Calculated properties

Measurements on Er3Al5O12 (Ia-3d) find a volume of 10.78 Å³/atom (293 K, diffraction). r2SCAN0 gives Er3Al5O12 (Ia-3d) a volume of 10.4 Å³ per atom. Experiment gives CdGeLi2S4 (Pmn21) an optical gap of 3.1 eV (diffuse-reflectance spectroscopy). G0W0 and the Wannier-Mott model, for the lowest exciton, which may be dark or indirect predicts that CdGeLi2S4 (No. 31) (on the r2SCAN structure) (remark: with the binding by the Wannier–Mott model) has a computed optical gap of 3.94 eV. Experimentally, P2S6Zn2 (C2/m) has a = 5.98, b = 10.347, c = 6.806 Å (295 K, powder XRD, on the paper's own axes). DFT (PBEsol) gives P2S6Zn2 (No. 12) a lattice constant a of 5.911 Å, a lattice constant b of 10.241 Å, a lattice constant c of 6.907 Å and a cell angle β of 106.39 degrees. DFT (PBE) predicts that skutterudite As3Rh has a formation energy of -0.44 eV per atom. Experiment gives Eu3In2P4 (Pnnm) a volume of 25.59 Å³/atom (90 K, diffraction). B3LYP predicts that Eu3In2P4 (No. 58) has a volume of 27.6 Å³ per atom. In the lab, Br2Hg3Se2 (C2/m) shows a = 17.529, b = 9.408, c = 9.775 Å (on the paper's own axes). OFR2 predicts that Br2Hg3Se2 (No. 12) has a lattice constant a of 17.513 Å, a lattice constant b of 9.329 Å, a lattice constant c of 9.896 Å and a cell angle β of 90.68 degrees. Experimentally, Ti2Ga (P63/mmc) has a formation enthalpy of -117 kJ/mol (give or take 0.015, by high-temperature direct synthesis calorimetry). r2SCAN meta-GGA predicts that Ti2Ga (P63/mmc) has a formation energy of -0.46 eV per atom. r2SCAN+D3 gives B6K (No. 221) a formation energy of -0.08 eV per atom.